{"formula": "tetragonal AsCs₂SbSr₂", "sg": "P4mm, #99", "xc": "SCAN+rVV10", "calculated bandgap energy [eV]": 1.61}
{"formula": "orthorhombic Co₅W", "sg": "Amm2, #38", "xc": "r2SCAN meta-GGA", "ΔEf [eV/atom]": 0.16}
{"formula": "orthorhombic Al₂As₂GaP", "sg": "Imm2, #44", "case": "strained +4.5% in shear between [100] and [001]", "xc": "DFT-LDA", "remark": "doubtful: the differences between the cells may be largely numerical noise or rounding", "electron effective mass m* [m0]": 0.32}
{"formula": "orthorhombic Al₃As₂BSb₂", "sg": "Cmm2, #35", "xc": "rev-vdW-DF2", "remark": "doubtful: it includes the strain energy of another functional's geometry", "ΔEf [eV/atom]": -0.06}
{"formula": "orthorhombic BaNiO₂", "sg": "Cmcm, #63", "case": "under biaxial strain of +2.4% in the (100) plane", "xc": "r2SCAN meta-GGA", "mean biaxial stress (tension positive) [GPa]": 4.130}
{"formula": "cubic Ni₃S₄Sn", "sg": "P4̄3m, #215", "xc": "PBEsol+SOC", "average DOS within approximately ±0.2 eV of the Fermi level [states/eV per atom]": 0.890}
{"formula": "CrH3", "sg": "Pm-3m", "xc": "PET-OMat-S (machine-learned potential)", "volume per atom [A^3/atom]": 5.3}
{"formula": "tetragonal Ca₄O₁₀Ti₃", "sg": "I4/mmm, #139", "xc": "DFT (PBEsol)", "volume per atom [A^3/atom]": 11.7}
{"formula": "orthorhombic BaO₆PbSn₂", "sg": "Amm2, #38", "xc": "PBEsol0", "calculated Eg^dir [eV]": 3.432}
{"formula": "rhombohedral F₆Na₃Sb", "sg": "R3, #146", "xc": "HSE06 hybrid DFT", "calculated bandgap energy [eV]": 5.51}
{"formula": "wurtzite indium(III) nitride", "case": "strained +1.12% in shear between [11̄00] and [112̄0]", "xc": "PET-OMat-S (machine-learned potential)", "strain energy Es [meV/atom]": 0.359, "shear stress component [GPa]": 0.636}
{"formula": "MnCoZn2", "sg": "I4/mmm", "xc": "r2SCAN meta-GGA", "magnetic moment per atom [μB per atom]": 1.25}
{"formula": "MnNi7", "sg": "Fm-3m", "case": "at 8 GPa", "xc": "DFT (PBEsol)", "magnetic moment per atom [μB per atom]": 0.95}
{"formula": "trigonal Au₃In₂PdSn₃", "sg": "P3m1, #156", "xc": "WC", "average DOS within approximately ±0.2 eV of the Fermi level [states/eV per atom]": 0.355}
{"formula": "Mg4CuGa", "sg": "I422", "case": "at 8 GPa", "xc": "WC", "calculated bandgap energy [eV]": 0.00}
{"formula": "orthorhombic Br₄Fr₃K", "sg": "Cmmm, #65", "case": "uniaxial strain ε = -1.5% along [010]", "xc": "rSCAN", "remark": "doubtful", "mh* (harmonic average over directions) [m0]": 1.347}
{"formula": "Ti3VCrN5", "sg": "R3m", "case": "+1% biaxial strain in the (0001) plane", "xc": "DFT (PBEsol)", "volume per atom [A^3/atom]": 9.0}
{"formula": "FeIr8", "sg": "I4/mmm", "xc": "r2SCAN meta-GGA", "spin polarisation of the electronic states near the Fermi level [%]": 13.43, "maximum local spin moment [μ_B]": 3.087}
{"formula": "monoclinic Mo₄NbW₂", "sg": "C2/m, #12", "case": "uniaxial strain ε = -1.6% along [001]", "xc": "r2SCAN meta-GGA", "average DOS within approximately ±0.2 eV of the Fermi level [states/eV per atom]": 0.447, "uniaxial tensile stress (negative in compression) [GPa]": -5.088}
{"formula": "trigonal CuF₆Mo", "sg": "P3, #143", "xc": "DFT (PBEsol)", "remark": "doubtful", "ΔEf [eV/atom]": -2.03}
{"formula": "tetragonal AlGeO₆Ta", "sg": "P4₂nm, #102", "xc": "DFT (PBEsol)", "electron effective mass m* [m0]": 0.70}
{"formula": "orthorhombic IrTi₃", "sg": "Immm, #71", "xc": "r2SCAN meta-GGA", "longitudinal acoustic velocity (polycrystalline average) [km/s]": 5.601, "polycrystalline transverse sound velocity [km/s]": 3.056, "Debye temperature (elastic) [K]": 406.3, "observed": "IrTi3 (Pm-3n): Debye temperature 238 K (calorimetric, specific heat)"}
{"formula": "NbPt2S4Se2", "sg": "C2/m", "xc": "r²SCAN+D3(BJ)", "volume per atom [A^3/atom]": 20.3}
{"formula": "orthorhombic AlAsCo₂Ta₂", "sg": "Fdd2, #43", "xc": "HSE06 hybrid DFT", "cell parameter a [Å]": 5.642, "c lattice constant [Å]": 11.34, "D_calc [g cm⁻³]": 10.71, "⟨dNN⟩ [Å]": 2.438}